Task: estimate the LDA result for L12 Al<sub>3</sub>Zr (#221) (at a pressure of 6 GPa).
Answer: cell volume per atom 15.8 Å^3/atom
Experiment gives Al3Zr (I4/mmm) at ambient pressure a volume of 17.34 Å³/atom (diffraction).

Task: estimate the PET-OMat-S (machine-learned potential) result for Al<sub>2</sub>Ga<sub>4</sub>HgAgY<sub>2</sub> (#21).
Answer: heat of formation -0.38 eV/atom

Task: estimate the r2SCAN result for Ca<sub>2</sub>Ge<sub>3</sub> (#12).
Answer: cell volume per atom 24.5 Å^3/atom

Q: What does r2SCAN give for CaSe3 (Pc) (remark: doubtful)?
A: The static dielectric constant is 14.3.

Q: What does r2SCAN give for HgBa<sub>2</sub> (#139)?
A: The mean density of states in a window of roughly ±0.2 eV centred on E<sub>F</sub> is 0.954 states/eV per atom and the ⟨v<sub>F</sub>⟩ is 4.430 10⁵ m/s.

Task: estimate the BEEF-vdW result for ordered Sc<sub>0.5</sub>In<sub>0.25</sub>Al<sub>0.25</sub>N (#99).
Answer: cell volume per atom 11.3 Å^3/atom

Task: estimate the CAM-B3LYP result for PbHfSr<sub>4</sub>O<sub>8</sub> (#10).
Answer: Debye temperature Θ<sub>D</sub> from the average sound velocity 393.3 K

Q: What does optB88-vdW give for Pt<sub>3</sub>Mo<sub>5</sub> (#65)?
A: The heat of formation is -0.21 eV/atom.

Q: What does rVV10 give for SnTaS<sub>3</sub>Se (#156)?
A: The mean density of states in a window of roughly ±0.2 eV centred on E<sub>F</sub> is 0.483 states/eV per atom.

Q: What does MS2 give for VAlO<sub>4</sub> (#216)?
A: The calculated VBM–CBM gap is 3.77 eV.

Task: estimate the LDA result for ordered BiSbS<sub>0.5</sub>Se<sub>0.5</sub>Te<sub>2</sub> (#8) (remark: doubtful: it includes the strain energy of another functional's geometry).
Answer: ΔH<sub>mix</sub> relative to Sb<sub>4</sub>SSeTe<sub>4</sub> (Cm) and Bi<sub>4</sub>SSeTe<sub>4</sub> (Cm) -1.336 meV per atom

Q: What does r2SCAN give for VRh3 (Pm-3m) (remark: without LO-TO splitting)?
A: The highest optical phonon frequency at Γ is 231 cm-1.

Q: What does r2SCAN give for ordered Mg<sub>0.5</sub>Hg<sub>0.5</sub>S (#122)?
A: The cell volume per atom is 24.2 Å^3/atom.

Q: What does PET-OMat-S (machine-learned potential) give for Fe<sub>2</sub>TlNaS<sub>4</sub> (#8) (remark: not the ground state)?
A: The max. Γ phonon freq. (computed cell) is 426.9 cm-1.

Task: estimate the rVV10 result for LuScTe<sub>3</sub> (#36).
Answer: hole effective mass m<sub>h</sub>* harmonically averaged over directions 0.363 m_e

Q: What does PBEsol give for rhombohedral LaGaO3 (R-3c) (remark: without LO-TO splitting)?
A: The highest optical phonon frequency at Γ is 700 cm-1.

Task: estimate the LDA result for AlCu<sub>2</sub>BSe<sub>4</sub> (#82) (under uniaxial strain of -1.5% in the [001] direction).
Answer: calculated VBM–CBM gap 1.27 eV

Q: What does GLLB-SC give for PbGe3Si2N8 (R-3m)?
A: The hole effective mass m<sub>h</sub>* harmonically averaged over directions is 0.823 m_e.

Task: estimate the PET-OMat-S (machine-learned potential) result for PdBaGe<sub>2</sub> (#166).
Answer: B<sub>0</sub> 58 GPa

Task: estimate the PBEsol result for Ti2CoAl3 (R-3m).
Answer: cell volume per atom 14.4 Å^3/atom

Q: What does r2SCAN+D3(BJ)-ATM+SOC give for In<sub>3</sub>Te<sub>4</sub> (#166) (under uniaxial strain of -1.5% in the [1-100] direction)?
A: The mean density of states in a window of roughly ±0.2 eV centred on E<sub>F</sub> is 0.201 states/eV per atom.

Task: estimate the HSE06 result for Ir<sub>3</sub>WTi<sub>4</sub> (#139).
Answer: calculated VBM–CBM gap 0.00 eV

Q: What does AM05 give for TiZrCSe (#160)?
A: The cell volume per atom is 14.4 Å^3/atom.

Q: What does PBEsol give for CdHgS2 (P-4m2) (at 4 GPa)?
A: The lowest optical-branch frequency at the BZ center (negative for an imaginary mode) is 13.87 cm-1.

Task: estimate the PBEsol+DMFT result for CoIrBaB<sub>2</sub> (#119).
Answer: largest persistent d-electron local moment in the paramagnet 0.095 μ_B, maximum equal-time d-shell moment 1.392 μ_B and quasiparticle mass enhancement 1.149

Task: estimate the LDA result for PdNiMg<sub>2</sub> (#225).
Answer: heat of formation -0.41 eV/atom

Q: What does HSE12s give for AlSe (#166)?
A: The calculated VBM–CBM gap is 1.80 eV.

Q: What does PBEsol give for NdFeSi3 (I4mm) (remark: without LO-TO splitting)?
A: The highest optical phonon frequency at Γ is 424 cm-1.

Task: estimate the PBEsol result for Hg<sub>2</sub>MgTe<sub>3</sub> (#44) (at a pressure of 2 GPa).
Answer: cell volume per atom 32.6 Å^3/atom

Q: What does r2SCAN give for Ag<sub>2</sub>LiGe (#225)?
A: The mass per unit volume is 7.607 g/cm3, the average nearest-neighbor distance is 2.756 Å, the lattice parameter a is 6.365 Å and the average nearest-neighbor distance at the 8-coordinate Ag site is 2.756 Å.
In experiments on it, a = 6.326 Å (diffraction).

Task: estimate the GFN1-xTB (tight binding) result for fcc Cu ((110) plane strained biaxially by +1%).
Answer: strain-induced change in total energy 0.577 meV per atom and ⟨σ<sub>∥</sub>⟩ (tension positive) 0.764 GPa

Q: What does PET-OMat-S (machine-learned potential) give for ordered LaSc<sub>2</sub>In<sub>1.5</sub>Ga<sub>1.5</sub> (#139)?
A: The cell volume per atom is 23.4 Å^3/atom.